Within DFT (r2SCAN), BeCu2GeSe4 [#121] is found to have a cell volume per atom of 20.3 A^3/atom.
Within r²SCAN+U, Lu2CuFeO6 [P21/c] is found to have a cell volume per atom of 10.8 A^3/atom.
In the lab, V2HoK3O8 (P-3m1) shows a volume of 16.03 Å³/atom (293 K, diffraction). glaserite-type V2HoK3O8 was studied in DFT (r2SCAN), where its cell volume per atom equals 16.2 A^3/atom.
Within DFT (r2SCAN), Au3Ac3Sb4 [#220] is found to have a cell volume per atom of 28.6 A^3/atom.
Al4GeSiTe2 [#8] was studied in r²SCAN+rVV10, where its cell volume per atom equals 26.0 A^3/atom.
Os4AlSi3 [Im-3m] was studied in DFT (PBEsol), where its cell volume per atom equals 12.8 A^3/atom.
Within r²SCAN+rVV10, Os2TlO2Br4 [#65] is found to have a cell volume per atom of 23.2 A^3/atom.
Be38Pt9HfLu2Li4 [#44] was studied in DFT (r2SCAN), where its cell volume per atom equals 10.0 A^3/atom.
AlGaSc2 [#38] was studied in DFT (r2SCAN), where its cell volume per atom equals 19.8 A^3/atom.
V4P3N [#194] was studied in DFT (r2SCAN), where its cell volume per atom equals 12.0 A^3/atom.
Experimentally, Bi2Mg2Ba (P-3m1) has a volume of 33.63 Å³/atom (diffraction). Within DFT (r2SCAN), Bi2Mg2Ba [#164] is found to have a cell volume per atom of 34.3 A^3/atom.
Within r²SCAN+U, Al3FeMg2O8 [#44] is found to have a cell volume per atom of 9.6 A^3/atom.